Q: What does PET-OMat-S (machine-learned potential) give for tetragonal Ni$_2$VHfGe$_4$ (P4mm)?
A: The average volume per atom is 14.9 Å^3/atom.

Task: estimate the PET-OMAD-S (machine-learned potential) result for TaNO (C2/m) (+1.2% biaxial strain in the (100) plane).
Answer: average volume per atom 13.5 Å^3/atom
In experiments on unstrained TaNO (C2/m), the volume is 13.51 Å³/atom (diffraction).

Q: What does SOGGA11 give for tetragonal MgSrO$_2$ (I4$_1$/amd)?
A: The average volume per atom is 14.1 Å^3/atom.

Task: estimate the HSE result for trigonal InTiHfN (P$\bar{3}$m1).
Answer: average volume per atom 15.5 Å^3/atom